First-principles data

Formula; Symmetry; Case; experiment; Functional; Remark; Result
titanium vanadium arsenide (TiVAs2); P21/m; -; -; GGA-PBEsol; -; volume 15.9 Å³ per atom
HMnO5Rh2; P-6m2; -; -; r2SCAN+rVV10; -; volume 9.8 Å³ per atom
copper tungsten oxide (Cu3WO6); Pa-3; -; -; r2SCAN+U; -; "largest local moment 0.68 μ_B; magnetization 0.00 T; energy of the lowest non-ferromagnetic order relative to the ferromagnetic state -15 meV per magnetic atom"
copper gallium oxide (Cu3GaO6); I41/amd; -; -; r²SCAN; -; "crystallographic density Dx 5.68 g cm⁻³; decomposition energy (negative if stable) 83 meV per atom; atomization energy per atom 4.06 eV/atom"
HfCr2; Fd-3m; -; -; r2SCAN+rVV10; -; volume 14.5 Å³ per atom
Hf4Mo3Mn5 intermetallic; P-6m2; double counting: fixed, kelvin: 600; -; PBEsol+DMFT at 600 K with a fixed double counting; -; minimum of the magnetic-ion character at the VBM and at the CBM (DMFT, 0 if gapless or if the gap is set by a wide band) 0.00 %
calcium yttrium oxide (Ca2Y2O5); P21/m; -; -; r²SCAN; -; volume 13.9 Å³ per atom
Si3BP5; P-3m1; -; -; r2SCAN+rVV10; -; magnetic moment 0.00 Bohr magnetons per atom
IrWO5; P21/c; -; -; r2SCAN+rVV10; the magnetic order is undecided; "largest local moment 0.41 μ_B; magnetization 0.15 T; absolute value of the spin polarization at EF 41 %; energy of the lowest non-ferromagnetic order relative to the ferromagnetic state 0.0 meV per magnetic atom"
copper metasilicate (CuSiO3); P21/m; -; -; PBEsol+DMFT at 600 K; -; minimum of the magnetic-ion character at the VBM and at the CBM (DMFT, 0 if gapless or if the gap is set by a wide band) 42 %
Ca3Se2Te; P63/mmc; -; -; r²SCAN; -; "crystallographic density Dx 3.98 g cm⁻³; decomposition energy (negative if stable) 26 meV per atom; atomization energy per atom 4.43 eV/atom"
Cr2GeS6Zr; Fdd2; -; -; r2SCAN+rVV10; -; magnetic moment 0.60 Bohr magnetons per atom
aluminum nitride (AlN); P42/mnm; -; AlN (wurtzite, P63mc): bulk modulus = 207.9 GPa; r²SCAN; -; bulk modulus K 199 GPa
Au4FP2Y; Cmmm; -; -; r2SCAN+rVV10; -; volume 19.2 Å³ per atom
AsBa2FO4; P21/c; -; -; r2SCAN+rVV10; -; "crystallographic density Dx 5.04 g cm⁻³; decomposition energy (negative if stable) 44 meV per atom; atomization energy per atom 5.33 eV/atom"
vanadium oxide (V5O12); P21/c; -; -; r2SCAN+U; -; "shear modulus 34 GPa; E-modulus 83 GPa"
strontium nickel oxide (SrNi2O4); P-1; -; -; r2SCAN+U; the magnetic order is undecided; "largest local moment 1.00 μ_B; magnetization 0.00 T; energy of the lowest non-ferromagnetic order relative to the ferromagnetic state -3 meV per magnetic atom"
COSeTh2; P3m1; -; -; r²SCAN; -; volume 20.8 Å³ per atom
CaCoCrSe6W; P-31c; -; -; r²SCAN; -; volume 23.7 Å³ per atom
MgMo3Co4Ge4; I-42m; -; -; r2SCAN+rVV10; -; bulk modulus K 190 GPa
Ta5Ge; I-4; -; -; r²SCAN; -; enthalpy of formation -0.07 eV/atom
CaSi2Sb; P-1; no spin; -; r²SCAN; -; calculated energy gap 0.00 eV
scandium titanium ruthenium oxide (ScTiRuO6); Pmn21; -; -; r2SCAN+U; -; "largest local moment 1.33 μ_B; magnetization 0.00 T; energy of the lowest non-ferromagnetic order relative to the ferromagnetic state -89 meV per magnetic atom"
CaIn2; P63/mmc; -; -; revTPSS; -; magnetic moment 0.00 Bohr magnetons per atom
LaMgAlTe4; I-4; -; -; r2SCAN+rVV10; -; volume 32.1 Å³ per atom
CMo4P2; Pbam; -; -; r²SCAN; -; magnetic moment 0.00 Bohr magnetons per atom
farringtonite-type cobalt phosphate; P21/c; -; density = 3.8 g/cm³ (monoclinic); r2SCAN+U; -; "crystallographic density Dx 3.80 g cm⁻³; decomposition energy (negative if stable) -46 meV per atom"
potassium hexachloromanganate(II) (K4MnCl6); R-3c; -; -; r2SCAN+U+rVV10; -; calculated direct band gap 4.76 eV
Co2Pt intermetallic; P-3m1; -; -; r²SCAN; -; "crystallographic density Dx 13.77 g cm⁻³; decomposition energy (negative if stable) 130 meV per atom; atomization energy per atom 5.04 eV/atom; D(EF) 0.73 per eV per atom"
magnesium vanadium oxide (Mg2VO4); I41/amd; -; Mg2VO4 (spinel, Fd-3m): density = 3.66 g/cm³ (X-ray density); r2SCAN+U; -; "crystallographic density Dx 3.76 g cm⁻³; decomposition energy (negative if stable) 43 meV per atom"
strontium iridium oxide (SrIrO4); Pbcm; -; -; r²SCAN; -; "shear modulus 66 GPa; E-modulus 170 GPa"
Cu5GaO3S; Pc; without spin polarization; -; r2SCAN+rVV10; -; enthalpy of formation -0.77 eV/atom